First-principles data

GeSi2 (Pmna), Al substituting for Si (next to 4 Si), 1 in 16 by r2SCAN => lattice parameter a 3.902 Å, b-axis lattice constant 11.70 Å, lattice constant c 5.566 Å, average of the 4 shortest interatomic distances from the doping site 2.440 Å, relative variation of the volume per atom 1.172 %
matlockite-type BaFBr, Se_Br, 1-in-8 replacement by r2SCAN => lattice parameter a 4.514 Å, lattice constant c 7.521 Å, average of the 9 shortest interatomic distances from the doping site 3.400 Å, relative variation of the volume per atom 0.499 %
alpha-Mg2C3 by r2SCAN => lattice parameter a 5.259 Å, b-axis lattice constant 6.391 Å, lattice constant c 3.711 Å [experiment: a = 5.279 Å (powder X-ray diffraction, on the paper's own axes)]
RbAuCl4 (C2/c), Pt substituting for Au, 1 in 6 by HSE06 => lattice parameter a 12.78 Å, b-axis lattice constant 5.987 Å, lattice constant c 10.28 Å, average of the 4 shortest interatomic distances from the doping site 2.264 Å, relative variation of the volume per atom 0.253 %